Simulation summary

Formula, Symmetry, System, expt., Method, Remark, Result
Au4CoIn2Sn intermetallic, Pmm2, -, -, DFT-r2SCAN, -, net moment 0.3 μB per atom
ScInGa2Al2N6, Cm, -, -, DFT-r2SCAN, -, shortest distance from Ga to its first shell of neighbours 1.912 Å; longest distance from Ga to its first shell of neighbours 2.017 Å
Zn2SeTe, P3m1, -, -, r²SCAN+rVV10, -, energy of formation -0.6 eV per atom
Hf2SnGeO8, Immm, -, -, DFT-PBEsol, -, lattice constant a 6.242 Å; lattice constant b 6.656 Å; lattice constant c 6.700 Å; density 8.070 g/cm³; mean distance to the nearest neighbour 1.973 Å; shortest distance from Hf to its first shell of neighbours 2.040 Å
ScAlSi2O7, C2, -, -, DFT-PBE, -, density 3.377 g/cm³; mean distance to the nearest neighbour 1.705 Å; lattice constant a 6.342 Å; lattice constant b 8.223 Å; lattice constant c 4.633 Å; β of the conventional cell 102.3 °
cubic LaAlO3, Pm-3m, -, "LaAlO3 (perovskite, R-3c): formation enthalpy -1801.6 kJ/mol (298 K)", DFT-r2SCAN, doubtful: it includes the strain energy of another functional's geometry, energy of formation -3.7 eV per atom
wurtzite magnesium monoxide, -, -, MgO (Fm-3m): volume 9.34 Å³/atom (diffraction), SCAN, -, volume 12 Å³ per atom
MoSn3S7Te, R3m, -, -, SevenNet-0 (machine-learned potential), -, volume 25 Å³ per atom
Zn5S4Se, R3m, -, -, DFT-PBE, -, lattice constant a 3.891 Å; lattice constant c 47.69 Å; density 4.255 g/cm³; mean distance to the nearest neighbour 2.367 Å
magnesium zinc oxide (Mg3Zn5O8), Imm2, "(010) biaxial strain, ε_∥ = +1.5%, ε_⊥ = 0", -, DFT-PBE, -, calculated smallest direct gap 1.542 eV
Ag3CuCl2Br2, R-3m, -, -, DFT-PBE, -, energy of formation -0.3 eV per atom
gallium aluminum phosphide (GaAlP2), P-4m2, -, -, MACE-MPA-0 (machine-learned potential), -, energy of formation -0.5 eV per atom
Al2SeS, -, sheet, -, DFT-r2SCAN, -, ionization potential 6.2 eV
Pt4SiGe3, R3, -, -, DFT-PBE, -, density of states at the Fermi level 0.239 states/eV per atom
Zn3SSeTe, Imm2, -, -, DFT-r2SCAN, -, density 5.133 g/cm³; mean distance to the nearest neighbour 2.446 Å; lattice constant a 4.059 Å; lattice constant b 4.060 Å; lattice constant c 17.07 Å; mean distance from the Zn site to its 4 nearest neighbours 2.482 Å
GeBiSbS4, R3m, -, -, r²SCAN+rVV10, -, energy of formation -0.3 eV per atom
Pb2SSe, Imma, -, -, PET-OMAD-S (machine-learned potential), -, volume 27 Å³ per atom
Pt3Cd3Pb2 intermetallic, Pmm2, -, -, SCAN, doubtful, density of states within about 0.2 eV of the Fermi level 0.351 states/eV per atom
molybdenum ruthenium nitride (MoRuN2), Cmc21, "(001) biaxial strain, ε_∥ = +2%, ε_⊥ = 0", -, DFT-PBEsol, -, calculated band gap 0.0 eV
tausonite (strontium titanium trioxide), -, "(001) biaxial strain, ε_∥ = +4.5%, ε_⊥ = 0", "unstrained SrTiO3 (cubic perovskite, Pm-3m): highest zone-centre phonon 546.1 cm⁻¹ (single crystal, 300 K, FTIR reflectivity)", DFT-PBE, without LO-TO splitting, top optical phonon 462 cm⁻¹
Sn4SSe3, Pmmm, -, -, DFT-r2SCAN, -, energy of formation -0.4 eV per atom
germanium carbide, -, atomically thin sheet, -, PET-MAD-S 1.6 (machine-learned potential), without LO-TO splitting, top optical phonon 847 cm⁻¹
lead zinc sulfide (PbZnS2), R3m, -, -, rev-vdW-DF2, -, calculated band gap 0.7 eV
potassium cobalt oxide (KCoO2), Cmme, (001)-plane biaxial strain: +3%, -, DFT (LDA), -, mean electron mass 3.13 electron masses